{"compound": "FePt2Cd", "space_group": "P4/mmm", "method": "SOGGA", "lowest zone-center optical phonon frequency (negative if imaginary) [1/cm]": 85.21}
{"compound": "CdIn2GeSb2As2", "space_group": "Fmm2", "method": "DFT (LDA)", "bulk modulus K [GPa]": 54}
{"compound": "Sc3AlN4", "space_group": "Pm-3m", "system": "at 2 GPa", "method": "DFT (PBEsol)", "calculated energy gap [eV]": 0.3}
{"compound": "Pt4Al7Sn", "space_group": "P-43m", "method": "DFT (PBEsol)", "bulk modulus K [GPa]": 138}
{"compound": "Mg2CdZnO4", "space_group": "P-4m2", "system": "+0.5% [001] uniaxial strain", "method": "hybrid DFT (HSE06)", "calculated Eg (direct) [eV]": 2.918}
{"compound": "Mg6NPSb2", "space_group": "Fm-3m", "method": "hybrid DFT (HSE06)", "calculated density [g/cm3]": 3.746, "mean nearest-neighbour distance [Å]": 2.375, "lattice parameter a [Å]": 9.166, "Sb-site bond length averaged over the 12 nearest neighbours [Å]": 3.246}
{"compound": "Ga5P2As2Sb", "space_group": "R3m", "method": "PBEsol0+SOC", "atomic volume [Å3/atom]": 22}
{"compound": "TlInSeBr6", "space_group": "I-4", "method": "DFT (LDA)", "directionally averaged hole effective mass (harmonic mean) [m₀]": 1.195, "Voigt–Reuss–Hill shear modulus [GPa]": 6.97, "Hill-averaged Young's modulus [GPa]": 19.25, "frequency of the highest optical mode at Γ in the computed cell [1/cm]": 221.4, "Poisson's ratio (Hill)": 0.381, "vL (polycrystal) [km s⁻¹]": 2.516}
{"compound": "CdZn4O5", "space_group": "I4/mmm", "system": "on the lattice of MgZn4O5", "method": "HSE06+BSE", "index of refraction n at a wavelength of 589 nm accounting for electron-hole attraction": 2.210}
{"compound": "TaRuRhCu", "space_group": "Pmmm", "method": "hybrid DFT (HSE06)", "enthalpy of formation [eV/atom]": -0.4}
{"compound": "Pb2Zn4S5Se", "space_group": "R3m", "system": "in the Hg2Zn4S5Se lattice", "method": "hybrid DFT (HSE06)", "calculated Eg (direct) [eV]": 1.556}
{"compound": "NaCdPTe4", "space_group": "I-4", "method": "DFT (r2SCAN)", "calculated Eg (direct) [eV]": 1.375}
{"compound": "InGa4N3As2", "space_group": "R3m", "method": "DFT (r2SCAN)", "calculated density [g/cm3]": 5.915, "mean nearest-neighbour distance [Å]": 2.060, "lattice parameter a [Å]": 3.577, "lattice constant c [Å]": 44.51, "N-site bond length averaged over the 4 nearest neighbours [Å]": 2.097}
{"compound": "Ba4SbAs", "space_group": "P4/mmm", "method": "AM05", "electronic density of states near the Fermi level (within about 0.2 eV) [states/eV per atom]": 0.929}
{"compound": "Nb2AlN", "space_group": "R-3m", "method": "BLYP", "calculated energy gap [eV]": 0.0}
{"compound": "NbMoSi2", "space_group": "P3m1", "system": "on the lattice of NbMoAs2", "method": "DFT (r2SCAN)", "remark": "doubtful: the average over energy may be far from the value at the Fermi level itself, and can even change the other way", "electronic density of states near the Fermi level (within about 0.2 eV) [states/eV per atom]": 0.639}
{"compound": "HfVS2Te2", "space_group": "P-3m1", "system": "in the HfSnS2Te2 lattice", "method": "PBEsol+DMFT", "max. long-lived d moment (PM state) [Bohr magnetons]": 1.628, "maximum instantaneous local moment of a d shell [Bohr magnetons]": 2.179, "quasiparticle mass renormalization": 3.013}
{"compound": "AgCu7", "space_group": "P4/mmm", "method": "AM05", "enthalpy of formation [eV/atom]": 0.0}
{"compound": "chalcopyrite ZnSiP2", "system": "biaxially strained by +2% in the (100) plane", "method": "hybrid DFT (HSE06)", "calculated Eg (direct) [eV]": 2.110, "expt.": "unstrained ZnSiP2 (I-42d): smallest direct gap 2.96 eV (300 K, electroreflectance)"}
{"compound": "Al2SeSTe", "space_group": "Cc", "method": "DFT (r2SCAN)", "calculated density [g/cm3]": 3.557, "mean nearest-neighbour distance [Å]": 2.373, "lattice parameter a [Å]": 10.23, "b [Å]": 10.18, "lattice constant c [Å]": 7.202, "conventional unit-cell parameter β [deg]": 133.2}
{"compound": "Sm2O2S", "space_group": "P-3m1", "method": "DFT (PBEsol)", "remark": "without LO-TO splitting", "highest Γ-point phonon frequency [1/cm]": 407}
{"compound": "BeTe", "space_group": "P-3m1", "method": "HSE06+D3", "remark": "without LO-TO splitting", "highest Γ-point phonon frequency [1/cm]": 490, "expt.": "BeTe (F-43m): highest zone-centre phonon 461 cm⁻¹ (film, Raman scattering)"}
{"compound": "tetragonal PtS", "system": "uniaxially strained by -1.5% along [100], zero transverse strain", "method": "DFT (PBEsol)", "remark": "without LO-TO splitting", "highest Γ-point phonon frequency [1/cm]": 487}
{"compound": "spinel Ni2GeO4", "system": "under 4 GPa", "method": "r2SCAN+rVV10", "maximum spin magnetic moment on a single atom [Bohr magnetons]": 1.671, "expt.": "Ni2GeO4 (cubic, Fd-3m) at ambient pressure: ordered moment 2.2 μB (for Ni, 4.2 K)"}